Within DFT-r2SCAN, KZr5S8 (C2/m) is found to have a volume per atom of 22.1 Å³/atom.
Sc5Ni2Bi (I4/mcm) was studied in DFT-r2SCAN, where its ρ_calc equals 5.53 g cm⁻³, its formation energy ΔE_cp relative to the most competing phases equals 18 meV per atom, its E_coh equals 4.44 eV per atom and its DOS(E_F) equals 0.88 per eV per atom.
cubic spinel Zn2GeO4 was studied in DFT-r2SCAN, where its magnetic moment equals 0.00 μB/atom.
Within r2SCAN+U+rVV10, delafossite CuFeO2 (R-3m) is found to have an E_form of -1.27 eV per atom. In the lab, it shows a formation enthalpy of -512.9 kJ/mol (298 K, Kubaschewski's thermochemical tables).
GaSiO3 (I4_1/a) was studied in DFT-r2SCAN, where its volume per atom equals 15.2 Å³/atom.
ZrSnO4 (Cmmm) was studied in DFT-HSE06, where its calculated E_g^dir equals 3.89 eV and its bandgap calculated with spin–orbit coupling (SOC) equals 3.90 eV.
SrTiGeO5 (P2_1/c) was studied in DFT-r2SCAN, where its volume per atom equals 12.8 Å³/atom. Measurements on SrTiGeO5 (P21/c) find a volume of 12.75 Å³/atom (diffraction).
YMg2Cr3S8(01-12) (R-3m) was studied in DFT-r2SCAN, where its surface energy equals 0.64 J/m2.
CaMg4Au2(100) (P4_2/mnm) was studied in DFT-r2SCAN, where its surface energy equals 0.84 J/m2.
CaPd4Au8 (I4/mmm) was studied in DFT-r2SCAN, where its volume per atom equals 18.2 Å³/atom.
Within r2SCAN+U, CaCu2V2O8 (P-1) is found to have a B_0 of 83 GPa.
Within DFT-r2SCAN, MgZnO2 (Pmc2_1) is found to have a B_0 of 137 GPa.
orthorhombic PdS2 (Pbca) (temperature: 300) was studied in Boltzmann equation in the hybrid HSE06+D3, where its average lattice thermal conductivity at 300 K from the Boltzmann transport equation (HSE06) equals 33.28 W m-1 K-1, its min. principal κ_L (300 K, BTE, HSE06) equals 5.21 W m-1 K-1, its lattice thermal conductivity anisotropy ratio κ_max/κ_min at 300 K (BTE, HSE06) equals 9.92, its average phonon linewidth as a percentage of frequency at 300 K from a BTE calculation at the HSE06 level equals 0.45 % and its wave-like tunneling fraction of κ_L at 300 K from the Boltzmann transport equation with HSE06 equals 0.19 %.
Within DFT-HSE06, SrGaTaO5 (C2/c) is found to have a calculated E_g^dir of 5.31 eV.
Within DFT-r2SCAN, La3Mg7Sn4 (C2/m) is found to have an E_form of -0.52 eV per atom.
Within DFT-r2SCAN, Ta2Cr2C3 (R-3m) (no spin) is found to have a calculated E_g of 0.00 eV.